monoclinic InCaO<sub>2</sub>Cl [C2/m], neutral In monovacancy (V<sub>In</sub>), periodic cell with 30 atoms / HSE12s (remark: doubtful) / calculated widest gap near the Fermi level 2.304 eV
RbHS [R3m] / DD-RSH-CAM / calculated widest gap near the Fermi level 6.106 eV / calculated gap between filled and empty levels 6.106 eV
HgZn5S4Se2 [P3m1], As substituting for S (site 1 of 4), 1 in 16 / HSE06 hybrid DFT (remark: doubtful: the run may have ended in a false, metastable or unconverged electronic or spin state) / calculated widest gap near the Fermi level 1.636 eV / net spin moment of the cell 0.000 μB / largest spin moment on one atom 0.074 μB
monoclinic Al<sub>6</sub>PAs<sub>3</sub>Sb<sub>2</sub> [Pm] / HSE06 hybrid DFT / calculated widest gap near the Fermi level 1.443 eV / calculated gap between filled and empty levels 1.443 eV
tetragonal HgRb<sub>2</sub>GeSe<sub>4</sub> [I-4] / HSE06 hybrid DFT / calculated widest gap near the Fermi level 1.929 eV / calculated gap between filled and empty levels 1.929 eV
monoclinic palladium tin sulfide PdSnS<sub>4</sub> [C2/m], neutral Sn antisite on the Pd site (Sn<sub>Pd</sub>), periodic cell with 36 atoms / HSE06+D3(BJ) / calculated widest gap near the Fermi level 1.250 eV / calculated gap between filled and empty levels 1.250 eV
periclase (MgO) / LDA (VWN) / calculated widest gap near the Fermi level 4.746 eV / calculated gap between filled and empty levels 4.746 eV; vs experiment: band gap 7.5 eV (cubic)
hexagonal Ga<sub>2</sub>S<sub>3</sub> [P6<sub>1</sub>], Au substituting for Ga (Au<sub>Ga</sub>) (site 1 of 2), substitution level 1/12 / DD-RSH-CAM / calculated widest gap near the Fermi level 2.903 eV / calculated gap between filled and empty levels 2.903 eV; vs experiment: undoped Ga2S3 (Cc): band gap 3.4 eV
cubic barium zirconium titanium oxide Ba<sub>2</sub>ZrTiO<sub>6</sub> [Fm-3m], neutral Zr antisite on the Ti site (Zr<sub>Ti</sub>), periodic cell with 40 atoms / DD-RSH-CAM / calculated widest gap near the Fermi level 5.097 eV / calculated gap between filled and empty levels 5.097 eV; vs experiment: undoped Ba2ZrTiO6 (alloy, Pm-3m): band gap 3.3 eV (diffuse reflectance)
rhombohedral ZnCd<sub>5</sub>S<sub>3</sub>Se<sub>3</sub> [R3], neutral Se monovacancy (V<sub>Se</sub>) (site 1 of 3), periodic cell with 24 atoms / HSE06 hybrid DFT / calculated widest gap near the Fermi level 1.935 eV / calculated gap between filled and empty levels 1.935 eV
monoclinic gallium selenide Ga<sub>2</sub>Se<sub>3</sub> [C2/m], neutral Se monovacancy (V<sub>Se</sub>) (site 3 of 3), periodic cell with 30 atoms / HSE06+D3(BJ) / calculated widest gap near the Fermi level 2.150 eV / calculated gap between filled and empty levels 2.150 eV; vs experiment: undoped Ga2Se3 (β, Cc): band gap 1.96 eV (300 K, indirect, electroabsorption)
monoclinic CaGe<sub>2</sub>O<sub>5</sub>, Ga substituting for Ge (Ga<sub>Ge</sub>) (6-fold site), substitution level 1/8 / MS-PBEl (remark: doubtful: the cells may differ in a second way, such as a distortion that only some of them made, so their differences needn't come from the stated change) / calculated widest gap near the Fermi level 3.025 eV